## 3C-silicon carbide in F-43m, ε_[001] = +2%, uniaxial
DFT-PBE results
atomic volume: 10.6 Å3/atom
experiment: unstrained SiC (F-43m): volume = 10.35 Å³/atom (diffraction)

## marcasite-type FeSe2 in Pnnm, +2% uniaxial strain along [001]
DFT (LDA) results
atomic volume: 15.7 Å3/atom
experiment: unstrained FeSe2 (Pnnm): volume = 16.61 Å³/atom (diffraction)

## rock-salt lead selenide
DFT-PBE results
atomic volume: 30.7 Å3/atom
experiment: volume = 28.71 Å³/atom (diffraction)

## tetragonal VZr₂N₃ in I4/mmm
DFT-PBEsol results
remark: not the ground state
atomic volume: 10.9 Å3/atom

## rhombohedral CdCSe₃ in R-3c
SevenNet-l3i5 (machine-learned potential) results
remark: doubtful: it relaxed to a cell whose proportions differ from the given one's by over 8%
atomic volume: 24.8 Å3/atom

## A15 Mo3Si in Pm-3n
DFT (LDA) results
atomic volume: 14.1 Å3/atom
experiment: volume = 14.64 Å³/atom (diffraction)

## zinc-blende GaAs in F-43m, +1.5% biaxial strain in the (001) plane
PET-MAD-S 1.6+D3(BJ) (machine-learned potential) results
atomic volume: 22.8 Å3/atom
experiment: unstrained GaAs (F-43m): volume = 22.59 Å³/atom (diffraction)

## NaTlS2 in R-3m
DFT-PBEsol results
atomic volume: 21.8 Å3/atom

## zinc-blende CdS in F-43m
Stillinger-Weber (force field) results
atomic volume: 24.8 Å3/atom
experiment: volume = 24.81 Å³/atom (diffraction)

## VFeSb in F-43m, at 2 GPa
BLYP results
atomic volume: 16.5 Å3/atom

## cubic AgAl₃ in Pm-3m
EAM (force field) results
atomic volume: 16.7 Å3/atom

## fluorite-type PtSn₂, ε_[111] = -1.5%, uniaxial
DFT-r2SCAN results
atomic volume: 22.6 Å3/atom
experiment: unstrained PtSn2 (Fm-3m): volume = 22.25 Å³/atom (diffraction)